{"formula": "orthorhombic NiHf2Si4SbTe", "sg": "Cmmm", "case": "(010) facet", "xc": "r²SCAN", "remark": "on (010), next to Hf and Sb", "energy barrier for dissociating gaseous H2 on the surface (r²SCAN) [eV]": 1.42, "ETS for H2 dissociation in r2SCAN [eV]": 1.42, "r2SCAN dissociative adsorption energy of H2 (adjacent fragments) [eV]": 1.10}
{"formula": "trigonal Ga2Th2NaGe2N2", "sg": "P-3m1", "xc": "r2SCAN+rVV10", "net magnetic moment μ [Bohr magnetons per atom]": 0.00}
{"formula": "Fe2As", "sg": "P-62m", "case": "(10-11) surface", "xc": "r²SCAN", "γ_surf [J/m^2]": 0.43}
{"formula": "Mg3In36CrN40", "sg": "Pm", "xc": "HSE", "calculated energy gap [eV]": 0.91}
{"formula": "TlNdSe2", "sg": "R-3m", "case": "(0001) surface", "xc": "HSE06, as a correction to r2SCAN+rVV10", "remark": "4f levels left out", "ionization energy (HSE06) [eV]": 3.94, "E_vac − E_CBM (HSE06, most stable face) [eV]": 2.48}
{"formula": "TiNi15Si4", "sg": "P4/mmm", "case": "(115) surface, no spin", "xc": "r²SCAN", "electron work function [eV]": 5.05}
{"formula": "Fe6Ge2N", "sg": "I4/mmm", "xc": "r²SCAN", "average volume per atom [Å^3/atom]": 11.6}
{"formula": "Ge2ON2", "sg": "Cmc21", "xc": "G0W0 with the Bethe-Salpeter equation (from r2SCAN)", "remark": "estimated for the indirect exciton, with the direct one at 4.95 eV", "calculated G0W0+BSE optical gap [eV]": 4.74}
{"formula": "rhombohedral Al7GaO12", "sg": "R-3", "xc": "r²SCAN", "bulk modulus K [GPa]": 254}
{"formula": "cubic InNi4Nd", "sg": "F-43m", "case": "(110) facet, nonmagnetic calculation", "xc": "r²SCAN", "γ_surf [J/m^2]": 1.46}
{"formula": "Cu18Au6InTe", "sg": "Amm2", "xc": "r²SCAN", "crystallographic density Dx [g cm⁻³]": 11.48, "E_compound − E_competing phases [meV/atom]": 47, "cohesive energy of the solid [eV atom⁻¹]": 3.69, "N(EF) [per eV per atom]": 0.29}
{"formula": "cubic Co8N", "sg": "Fm-3m", "xc": "r²SCAN", "crystallographic density Dx [g cm⁻³]": 8.75, "E_compound − E_competing phases [meV/atom]": 86, "cohesive energy of the solid [eV atom⁻¹]": 4.65, "N(EF) [per eV per atom]": 0.77}
{"formula": "NaWSiBP4", "sg": "R3m", "xc": "r²SCAN", "net magnetic moment μ [Bohr magnetons per atom]": 0.00}
{"formula": "tetragonal zinc diphosphide", "case": "(001) facet", "xc": "r2SCAN+rVV10", "ionisation potential from a semi-local functional [eV]": 5.12, "electron affinity χ from a semilocal functional [eV]": 3.54}
{"formula": "Ag2HgSiS4", "sg": "Pc", "xc": "derived from HSE06, and from the study of doping limits (r2SCAN, against HSE06's band edges)", "width of the Fermi-level window between the doping limits [eV]": 0.88}
{"formula": "cubic Al12In4Mg13", "sg": "I-43m", "xc": "r²SCAN", "G-modulus [GPa]": 18, "Young's modulus E [GPa]": 48}
{"formula": "orthorhombic Al2GaCuSi2O10", "sg": "Pca21", "xc": "r²SCAN", "maximum on-site magnetic moment [Bohr magnetons]": 1.09, "μ_0M_s [T]": 0.00, "E(lowest non-FM order) − E(FM) [meV per magnetic atom]": -21}
{"formula": "ZnAl4As4Te", "sg": "Cmc21", "xc": "a search for surface states (r2SCAN)", "calculated portion of the bandgap spanned by surface states [eV]": 0.30, "calculated energy by which filled surface states extend into the bandgap [eV]": 0.00, "calculated energy depth to which empty surface states extend into the bandgap [eV]": 0.30}
{"formula": "monoclinic Mo3V2O12", "sg": "C2/c", "xc": "r2SCAN+U", "bulk modulus K [GPa]": 52}
{"formula": "triclinic Hf15BaO31", "sg": "P1", "xc": "HSE", "calculated electronic band gap Eg with SOC included [eV]": 4.91}
{"formula": "monoclinic SnSiF6", "sg": "C2/c", "xc": "r2SCAN+rVV10", "bulk modulus K [GPa]": 36}
{"formula": "NaCaBiWO6", "sg": "Pna21", "xc": "r²SCAN", "E_f [eV atom⁻¹]": -2.30}
{"formula": "rhombohedral PtTe", "sg": "R-3m", "xc": "rev-vdW-DF2", "calculated energy gap [eV]": 0.00, "experiment": "band gap = 0 eV (a metal, no gap)"}
{"formula": "monoclinic MoPdPb2O6", "sg": "P21/m", "xc": "r2SCAN+rVV10", "crystallographic density Dx [g cm⁻³]": 7.39, "E_compound − E_competing phases [meV/atom]": 118, "cohesive energy of the solid [eV atom⁻¹]": 4.84}
{"formula": "monoclinic GaBeSiN3", "sg": "P21", "xc": "HSE", "net magnetic moment μ [Bohr magnetons per atom]": 0.00}
{"formula": "tetragonal Ca15RhO32", "sg": "I4/mmm", "xc": "PBE0", "remark": "the magnetic order is undecided", "maximum on-site magnetic moment [Bohr magnetons]": 2.17, "μ_0M_s [T]": 0.06}
{"formula": "monoclinic ReVSi4", "sg": "P21/m", "xc": "r²SCAN", "E_f [eV atom⁻¹]": -0.41}
{"formula": "monoclinic Zn6La12CsGe5AsO13", "sg": "Pm", "xc": "r²SCAN", "G-modulus [GPa]": 46, "Young's modulus E [GPa]": 117}
{"formula": "PtV5F24", "sg": "P-1", "xc": "HSE", "calculated electronic band gap Eg with SOC included [eV]": 2.98}
{"formula": "tetragonal In2CuPt2Zr3Sb", "sg": "I-4m2", "xc": "HSE", "calculated minimum direct band gap [eV]": 0.66, "calculated electronic band gap Eg with SOC included [eV]": 0.46}
{"formula": "tetragonal Re5Ta2GeB2", "sg": "P4/mbm", "xc": "r²SCAN", "net magnetic moment μ [Bohr magnetons per atom]": 0.00}
{"formula": "m-lanthanum niobate", "xc": "r²SCAN", "average volume per atom [Å^3/atom]": 14.0, "experiment": "volume = 13.85 Å³/atom (diffraction)"}